1. Li2MgHg (space group P4/mmm): r²SCAN bulk modulus 33 GPa
2. Ca2PtZn intermetallic (space group Amm2, no. 38): PET-OMat-S (machine-learned potential) bulk modulus 44 GPa
3. palladium platinum sulfide (PdPt3S4) (space group Fmmm, no. 69): PET-OMat-S (machine-learned potential) bulk modulus 106 GPa
4. Al4 As1 P3 (space group P-43m, no. 215): LDA bulk modulus 87 GPa
5. hafnium zirconium oxide (Hf3ZrO8) (space group P1, no. 1): MACE-MPA-0 (machine-learned potential) bulk modulus 203 GPa
6. Cd3 Hg3 S3 Se1 Te2 (space group P31m, no. 157): RPBE bulk modulus 40 GPa
7. Sb2SeTe2 (space group Pm): MACE-MPA-0+D3(BJ) (machine-learned potential) bulk modulus 33 GPa [experiment: Sb2SeTe2 (R-3m): bulk modulus = 44 GPa (powder, high-pressure X-ray diffraction)]
8. Ge1 Mg2 O6 Sn1 (space group Cm, no. 8): rigid-ion Morse (force field) bulk modulus 125 GPa
9. rock-salt CdO: PBEsol bulk modulus 146 GPa [experiment: bulk modulus = 140 GPa]
10. TaW3Mo2 intermetallic (space group Cm, no. 8): PET-MAD-S 1.6 (machine-learned potential) bulk modulus 206 GPa
11. Li1 Na1 Nb1 O6 Ta1 (space group R3, no. 146): r²SCAN bulk modulus 120 GPa
12. niobium tungsten oxide (NbWO4) (space group Cmmm, no. 65): PBE bulk modulus 258 GPa
13. LiAgNb2Te6 (space group C2/m): PET-OMat-S (machine-learned potential) bulk modulus 45 GPa
14. tungsten molybdenum telluride (WMoTe4) (space group Pmma, no. 51): LDA bulk modulus 52 GPa
15. Bi1 Sb1 Se1 Te2 (space group Cm, no. 8): PET-OMat-S (machine-learned potential) bulk modulus 8 GPa
16. Cl2 Hf1 P2 Zr1 (space group Pm, no. 6): PET-OMat-S+D3(BJ) (machine-learned potential) bulk modulus 33 GPa
17. As1 Ga4 P3 (space group P-43m, no. 215): PBE bulk modulus 72 GPa
18. Cd1 Mg2 S3 Se3 Zn3 (space group P31m, no. 157): r²SCAN+rVV10 bulk modulus 62 GPa
19. Ru4CuAg3 intermetallic (space group R-3m, no. 166): PET-OMAD-S (machine-learned potential) bulk modulus 209 GPa
20. Fe2SSe (space group P4mm): PBE+D3(BJ) (remark: doubtful) bulk modulus 51 GPa
21. Al2 Ga1 In9 Se9 Te3 (space group P31m, no. 157): PET-OMAD-S+D3(BJ) (machine-learned potential) bulk modulus 34 GPa
22. tin lead telluride (SnPbTe2) (space group P4/mmm, no. 123): r²SCAN+rVV10 bulk modulus 46 GPa
23. C1 Ge4 Si4 Sn1 (space group Cm, no. 8): PET-OMAD-S (machine-learned potential) bulk modulus 83 GPa
24. Hf1 O4 Si1 (space group I41/amd, no. 141): SevenNet-0 (machine-learned potential) bulk modulus 212 GPa